Formula & Symmetry & Case & Theory & Remark & Result & observed \\
\hline
Ga$_{4}$BP$_{5}$ & R3m & - & MS1 & - & hole effective mass m$_{h}$* harmonically averaged over directions 0.252 mₑ & - \\
barium actinium gallium oxide (BaAcGaO$_{4}$) & I4mm & - & DFT (PBEsol) & - & ΔE$_{f}$ -2.74 eV per atom & - \\
YRuPO & P4/nmm & - & hybrid DFT (HSE06) & - & DOS within ~0.2 eV of E$_{F}$ 0.216 states/eV per atom & - \\
HgMn3STe3 & Amm2 & on the lattice of HgZn3STe3 & r2SCAN+rVV10 & - & total magnetic moment per atom 1.87 μB per atom & - \\
ScPd5Si & P4/mmm & - & hybrid DFT (HSE06) & - & DOS within ~0.2 eV of E$_{F}$ 0.141 states/eV per atom & - \\
Pb$_{2}$Sn$_{2}$Se$_{3}$Te & Cm & - & hybrid DFT (HSE06) & - & maximum zone-centre vibrational frequency of the computational cell 138.1 cm^-1 & - \\
half-Heusler NaZnSb & F$\bar{4}$3m & - & hybrid DFT (HSE06) & - & average electron effective mass 0.04 mₑ & - \\
barium silver oxide (BaAgO$_{2}$) & Cmcm & in the BaRhO$_{2}$ lattice & DFT (LDA) & - & DOS within ~0.2 eV of E$_{F}$ 0.671 states/eV per atom & - \\
aluminum germanide (Al$_{2}$Ge) & P6$_{3}$/mmc & - & PBEsol+D3 & without LO-TO splitting & top zone-centre optical mode 409 cm^-1 & - \\
CuInAl$_{3}$GaO$_{8}$ & R3m & - & DFT (r2SCAN) & - & ρ 5.352 g/cm³; mean distance to the closest neighbouring atom 1.933 Å; cell parameter a 5.803 Å; unit-cell edge length c 14.59 Å; average nearest-neighbor distance around Al (CN = 6) 1.924 Å; average nearest-neighbor distance around Ga (CN = 6) 1.998 Å & - \\
BN & Fm-3m & - & B1WC & - & calculated band gap E$_{g}$ 2.48 eV & BN (hexagonal, P63/mmc): band gap = 6.4 eV (approximate) \\
EuSc2O4I & P4/mmm & - & hybrid DFT (HSE06) & - & volume per atom 16.5 A^3/atom & - \\
Sr$_{2}$ScO$_{3}$Cl & P4/nmm & +3% uniaxial deformation along [110] & DFT (r2SCAN) & - & softest optical mode frequency at q = 0 (negative if unstable) 22.52 cm^-1; mean clamped-ion dielectric constant 3.557; directionally averaged long-wavelength refractive index 1.886 & - \\
intermetallic Ni$_{2}$Co$_{3}$Pd & P$\bar{6}$m2 & (11$\bar{2}$0) biaxial strain, ε = -1% & EAM (force field) & - & energy difference ΔE with respect to the unstrained lattice 1.810 meV/atom; mean in-plane normal stress in the tension-positive convention -2.421 GPa & - \\
post-perovskite MgGeO$_{3}$ & Cmcm & +1.5% uniaxial deformation along [010] & HLE17 & - & calculated band gap E$_{g}$ 3.23 eV & unstrained MgGeO3 (Pbca): optical gap = 5.68 eV (polycrystal, 295 K, diffuse reflectance) \\
intermetallic Ti$_{6}$Nb$_{2}$PdPt$_{3}$ & I4mm & - & TPSS & - & DOS within ~0.4 eV of E$_{F}$ 1.175 states/eV per atom & - \\
CdPbTe2 & R-3m & - & DFT (r2SCAN) & - & ΔE$_{f}$ -0.45 eV per atom & - \\
V2WB6 & R-3m & - & PET-OMat-S (machine-learned potential) & - & elastic stiffness coefficient c$_{44}$ 184.2 GPa; polycrystalline Poisson's ratio ν (Hill average) 0.201; polycrystalline longitudinal elastic wave velocity v$_{l}$ 8.231 km/s; aggregate shear-wave velocity V$_{S}$ 5.035 km/s; θ$_{D}$^el 819.9 K & - \\
titanium aluminum nitride (Ti$_{2}$AlN) & P6$_{3}$/mmc & +1% uniaxial deformation along [1$\bar{1}$00] & DFT (PBEsol) & without LO-TO splitting & top zone-centre optical mode 618 cm^-1 & - \\
Sn$_{5}$C$_{4}$Ge & I$\bar{4}$m2 & - & DFT (r2SCAN) & - & DOS within ~0.2 eV of E$_{F}$ 0.095 states/eV per atom & - \\
yttrium scandium aluminum nitride (Y$_{2}$ScAlN$_{4}$) & Pmmm & - & hybrid DFT (HSE06) & - & volume per atom 12.5 A^3/atom & - \\
Ge3S2SeTe3 & R3 & on the lattice of Hf3S2SeTe3 & rVV10 & - & mean distance to the closest neighbouring atom 2.585 Å; average of the 6 shortest interatomic distances from the Ge site 2.911 Å & - \\
cadmium tin oxide (Cd$_{2}$Sn$_{3}$O$_{8}$) & C2/m & pressure: 3 GPa & DFT (PBEsol) & - & softest optical mode frequency at q = 0 (negative if unstable) 97.02 cm^-1 & - \\
Li2GeSe3 & Imm2 & - & DFT (LDA) & - & average electron effective mass 0.31 mₑ & - \\
BaSc2Te4 & Cccm & - & MS-B86bl & doubtful & average electron effective mass 1.22 mₑ & - \\
RbCO$_{3}$ & R$\bar{3}$c & (11$\bar{2}$0) biaxial strain, ε = -1.2% & DFT (PBEsol) & - & softest optical mode frequency at q = 0 (negative if unstable) 32.53 cm^-1 & - \\
cesium copper bismuth chloride (CsCu$_{2}$BiCl$_{6}$) & R$\bar{3}$ & -1% uniaxial deformation along [0001] & SevenNet-0 (machine-learned potential) & - & volume per atom 34.0 A^3/atom & - \\
ZrZnCu & P-6m2 & - & MS-PBEl & - & ΔE$_{f}$ -0.26 eV per atom & - \\
barium radium palladium oxide (BaRaPd$_{2}$O$_{6}$) & P3m1 & - & hybrid DFT (HSE06) & - & average electron effective mass 1.40 mₑ & - \\
intermetallic Ba$_{4}$MgIn & P4/mmm & - & SevenNet-0 (machine-learned potential) & - & volume per atom 48.3 A^3/atom & - \\
BaSr$_{5}$Si$_{2}$O$_{10}$ & Fmm2 & (001) biaxial strain, ε = -1.2% & hybrid DFT (HSE06) & - & calculated E$_{g}$ (direct) 5.249 eV & - \\
Ca4Pd4LiZn & C2/m & - & DFT (r2SCAN) & - & ρ 5.110 g/cm³; mean distance to the closest neighbouring atom 2.747 Å; cell parameter a 7.160 Å; b 8.725 Å; unit-cell edge length c 7.163 Å; angle between the a and c axes of the conventional cell 107.0 ° & - \\